First-principles data

Formula, Symmetry, System, Functional, Remark, Cell volume per atom [Å³/atom], experimental value
Ru3NiAl4, Cmmm, -, r2SCAN, -, 12.9, -
cubic double perovskite barium zinc tungstate, -, -, r2SCAN+rVV10, -, 13.3, volume = 13.37 Å³/atom (diffraction)
Rb2TeO2F4, I4/m, -, r2SCAN, doubtful: two programs disagree under PBEsol, 18.9, -
HfZr2PdNi3Sb4, Pm, -0.8% biaxial strain parallel to (001), r2SCAN, -, 19.2, -
Fe3Ir, P4/mmm, -, LDA, -, 11.8, -
MnFePtNi, Pmmm, external pressure of 1.5 GPa, PET-OMat-S (machine-learned potential), -, 11.8, -
γ-TeO2, P212121, -, PBEsol, -, 14.9, volume = 15.23 Å³/atom (diffraction)
C26H10F4S4, P21/c, external pressure of 1 GPa, r2SCAN+D3(BJ), -, 10.6, "C26H10F4S4 (P21/c) at ambient pressure: volume = 11.46 Å³/atom (113 K, diffraction)"
TiCo5As, P4/mmm, -, PET-OMat-S (machine-learned potential), -, 12.3, -
SrSiVSbO8, P3, -, LDA+U, -, 12.5, -
ScNb4, C2/m, -, MACE-MPA-0 (machine-learned potential), -, 18.9, -
Mn3Al, P4/mmm, -, r2SCAN, -, 11.1, -
antiperovskite Ca3SnO, Pm-3m, at 1 GPa, r2SCAN, -, 22.1, Ca3SnO (Pm-3m) at ambient pressure: volume = 22.59 Å³/atom (diffraction)
InAlN2, P-3m1, -, PBEsol, -, 12.5, -
Ir4N, Pm-3m, -, TM, -, 13.1, -
LuCu2O4, I41/a, uniaxial strain ε = +1% along [001], r2SCAN, -, 10.6, -
Pd2CdIn5, Amm2, -, PET-OMAD-S (machine-learned potential), doubtful: it relaxed to a cell whose proportions differ from the given one's by over 8%, 20.6, -
CuPtCo2O4, P2/c, external pressure of 6 GPa, r2SCAN, -, 9.8, -
HfMn2Ga5, I4/mmm, ferromagnetic order, PBEsol, -, 14.7, -
Nb5Mo, P-3m1, -, r2SCAN+SOC, -, 17.5, -
AlB2-type CrB2, P6/mmm, -, MACE-MPA-0 (machine-learned potential), -, 7.5, volume = 7.82 Å³/atom (diffraction)
KCrF2Cl2, P4/mmm, -, MACE-MPA-0 (machine-learned potential), not the ground state, 21.6, -
MgCu2SiS2Se2, C2, -, PET-MAD-S 1.6 (machine-learned potential), -, 20.2, -
Ti4CuAl, P4/mmm, -, PBEsol, -, 15.5, -
LaScO2Se, Cmcm, -, MACE-MPA-0 (machine-learned potential), -, 18.3, -
Ba2CoAuN, P4/mmm, +0.5% biaxial strain parallel to (001), PET-OMat-S (machine-learned potential), -, 24.3, -
bismuth-IV, Cmce, uniaxial strain ε = -2% along [010], HSE06, -, 31.3, unstrained Bi (R-3m): volume = 35.38 Å³/atom (diffraction)
LaFeNb2O7Cl, P4/mmm, -, r2SCAN, -, 14.8, -
W2Ta2C3, C2/m, -, HSE03, -, 11.7, -
Cu2HgSnS2Te2, C2, -, PBEsol, -, 24.9, -
FeSbSe, P21/c, +1.2% biaxial strain parallel to (001), r2SCAN, -, 18.3, -
Hf, Pm-3n, -, r2SCAN, -, 22.3, Hf (P63/mmc): volume = 22.38 Å³/atom (diffraction)